First-principles data

[HSE] vanadium(IV) oxide (VO2) [P-1] (remark: doubtful): computed band gap = 1.74 eV [lab value: band gap = 0.6 eV (infrared micro-reflectance and micro-ellipsometry)]
[DFT-LDA] TiGe2O6 [C222] (remark: doubtful: the cell and its end members may not have kept one structure): energy of mixing from TiO2 and GeO2 in the P6222 structure = -16.18 meV/atom
[r²SCAN] Y2IrNiAl [Imm2], Pd substituting for Ir, 16.7% Pd: lattice constant a = 4.148 Å, lattice constant b = 8.498 Å, lattice constant c = 5.538 Å, mean distance from the doped site to its 10 nearest neighbours = 2.871 Å, change in volume per atom = 0.378 %
[HSE] pyrite-type GeN2, (001) face, 7.0 Å film: mean distance to the nearest neighbour = 1.609 Å, distance between the film's outermost nuclei = 5.586 Å, shortest distance between two atoms = 1.428 Å